DFT results

[PET-OMat-S (machine-learned potential)] rhombohedral W₂N (R-3m, no. 166), at a pressure of 8 GPa (remark: without LO-TO splitting): highest phonon wavenumber at q = 0 (without LO–TO splitting) = 641 cm-1
[DFT (PBEsol)] monoclinic Al₂Sc₂InYN₆ (Cm, no. 8), [001]–[010] shear strain: +4.5% (remark: without LO-TO splitting): highest phonon wavenumber at q = 0 (without LO–TO splitting) = 665 cm-1
[DFT (PBEsol)] trigonal Zn₂MgSe₃ (P3m1, no. 156) (remark: without LO-TO splitting): highest phonon wavenumber at q = 0 (without LO–TO splitting) = 309 cm-1
[HSE06+D3(BJ)] triclinic H₂SeCl (P1, no. 1), at a pressure of 4 GPa (remark: without LO-TO splitting): highest phonon wavenumber at q = 0 (without LO–TO splitting) = 2384 cm-1
[DFT (PBEsol)] monoclinic NbY₂KO₆ (C2/m, no. 12), in the KLa₂NbO₆ lattice (remark: without LO-TO splitting): highest phonon wavenumber at q = 0 (without LO–TO splitting) = 749 cm-1
[r2SCAN meta-GGA] cubic BaZrO3 (Pm-3m) (remark: without LO-TO splitting): highest phonon wavenumber at q = 0 (without LO–TO splitting) = 495 cm-1; vs experiment: highest zone-centre phonon 520 cm⁻¹ (cubic perovskite, ceramic, IR spectroscopy)
[r²SCAN+D3(BJ)] V4S5Te3 (P3m1) (remark: without LO-TO splitting): highest phonon wavenumber at q = 0 (without LO–TO splitting) = 366 cm-1
[PET-OMat-S (machine-learned potential)] rhombohedral CdLi₂GeBr₆ (R3, no. 146) (remark: without LO-TO splitting): highest phonon wavenumber at q = 0 (without LO–TO splitting) = 224 cm-1